We ran r2SCAN on vanadium disilicide (VSi2) [F222, No. 22] and found that its bulk modulus is 188 GPa. In the lab, VSi2 (P6222) shows a bulk modulus of 167.2 GPa (single crystal, Hill average of measured single-crystal elastic constants).

We ran r2SCAN on Zr6Al3BC7 [R3m, No. 160] and found that its bulk modulus is 205 GPa.

We ran r2SCAN+rVV10 on Ag3PTe4 [Pmn21, No. 31] and found that its bulk modulus is 41 GPa.

When Cs2MgSn [P63/mmc] is calculated with r2SCAN+rVV10, the bulk modulus is 11 GPa.

When Bi3Fe2GaO9 [Cc, No. 9] is calculated with r2SCAN+U, the bulk modulus is 111 GPa.

When Sn3Ge [Pmn21, No. 31] is calculated with PBEsol, the bulk modulus is 46 GPa.

We ran r2SCAN+rVV10 on LiSb2Se4 [Fd-3m, No. 227] and found that its bulk modulus is 40 GPa.

We ran PBEsol on Nb3CAs [Cmcm, No. 63] and found that its bulk modulus is 215 GPa.